Computed values

DFT (r2SCAN) gives an isolated sheet of ordered CrICl0.5Br1.5 (remark: doubtful) a reciprocal of the direction-averaged inverse hole effective mass of 4.536 m_e.

DFT (PBE) predicts that CaKCO3F [P-6m2, hexagonal] has a volume per atom of 14.8 Å^3/atom. When it is measured, the volume is 14.32 Å³/atom (293 K, diffraction).

DFT (r2SCAN) predicts that the (10-10) face of TiTa2C3 [P-3m1, trigonal] (10.8 Å thin film) has an electronic density of states near the Fermi level (within about 0.2 eV) of 0.285 states/eV per atom.

DFT (PBE) predicts that the (110) face of Cu2CoTi [Pmmm, orthorhombic] (6.5 Å thin film) has a spin polarization near the Fermi level of -19.67 %.

PBE0 predicts that neutral Va_O in columbite-type tin(IV) oxide (calculated in a cell of 48 atoms) has a calculated maximum bandgap in the neighbourhood of the Fermi energy of 2.704 eV and a calculated E_LUMO − E_HOMO of 2.704 eV. Measurements on SnO2 (Pbcn) find a band gap of 3.74 eV (film, optical transmission).

PET-OMat-S (machine-learned potential) gives the (11-20) face of CdLi2SiGe2 [R3m, rhombohedral] (6.5 Å thin film) a surface energy γ of 0.41 J/m².

PET-OMat-S (machine-learned potential) predicts that Al_In (5-fold site) in diindium trisulfide [P61, hexagonal] (1 out of 12) has a substitutional energy of -1.07 eV.

hybrid DFT (HSE06) predicts that Pb substituting for In (next to 1 In and 3 Te) in In2TeSe [P63mc] (1 in 16) has a calculated E_LUMO − E_HOMO of 0.000 eV.